Computed values

GW (G0W0@PBE) gives rhombohedral ordered AlP0.5As0.5 (space group R3m) ((0001) plane strained biaxially by +4.5%, remaining dimensions unchanged) a theoretical direct band gap of 2.275 eV.
DFT-PBEsol gives tetragonal Cs2SnPbCl6 (space group P4/mmm) (under biaxial strain of -1% in the (001) plane) a lattice parameter a of 5.512 angstrom, a unit-cell parameter c of 11.16 angstrom, a ρ of 3.939 g/cc, a ⟨d_NN⟩ of 2.982 angstrom, a d_min(Cs–first shell) of 3.893 angstrom and a maximum first-shell Cs–neighbour separation r_max of 3.951 angstrom.
DFT-PBEsol predicts that monoclinic ordered CuIn0.5Al0.5O2 (space group P2/m) (under uniaxial strain of +1.5% in the [010] direction) has a lattice parameter a of 5.388 angstrom, a unit-cell edge length b of 3.106 angstrom, a unit-cell parameter c of 5.958 angstrom, a ρ of 5.831 g/cc, a ⟨d_NN⟩ of 1.883 angstrom and a d_min(Al–first shell) of 1.894 angstrom.
DFT-PBEsol predicts that Ti2VMn2Zn3 (space group Amm2) (+3% biaxial strain in the (001) plane) (remark: doubtful) has a lattice parameter a of 3.054 angstrom, a unit-cell edge length b of 6.017 angstrom, a unit-cell parameter c of 12.01 angstrom, a ρ of 6.811 g/cc, a ⟨d_NN⟩ of 2.551 angstrom and a d_min(Ti–first shell) of 2.657 angstrom.
GW (G0W0@PBE) predicts that rhombohedral ordered Mg0.5Zn0.5O (space group R3m) (under biaxial strain of +3% in the (0001) plane) has a theoretical energy gap of 3.1 eV. In experiments on Mg0.5Zn0.5O (alloy), the band gap is 4.5 eV (film, metastable solid solution).
DFT-PBE predicts that tetragonal La2Co2O3Se2 (space group I4/mmm) (AFM, alternating (101) planes) has an average volume per atom of 17 Å3/atom. In the lab, La2Co2O3Se2 (I4/mmm) shows a volume of 16.73 Å³/atom (10 K, diffraction).
PET-OMAD-S (machine-learned potential) gives sulvanite copper niobium selenide a formation energy per atom of -0.5 eV/atom.
DFT-PBEsol predicts that rhombohedral GaAl2B2N5 (space group R3m) (with the lattice vectors of InAl2B2N5) has an electron effective mass of 0.41 m₀.